Simulation summary

intermetallic NaBaBi (space group P4/nmm, No. 129)
functional: PET-OMat-S (machine-learned potential)
mean atomic volume: 38.2 Å^3/atom
measured: NaBaBi (P-62m): volume 36.16 Å³/atom (diffraction)

CoNi3Pd2 (space group P2/m)
functional: EAM (force field)
mean atomic volume: 12.5 Å^3/atom

MgCd4O5 (magnesium cadmium oxide) (space group I-4, No. 82)
functional: PBEsol0+SOC
mean atomic volume: 14.8 Å^3/atom

intermetallic Rh2PtCoAl4 (space group R-3m, No. 166)
functional: OFR2
mean atomic volume: 13.1 Å^3/atom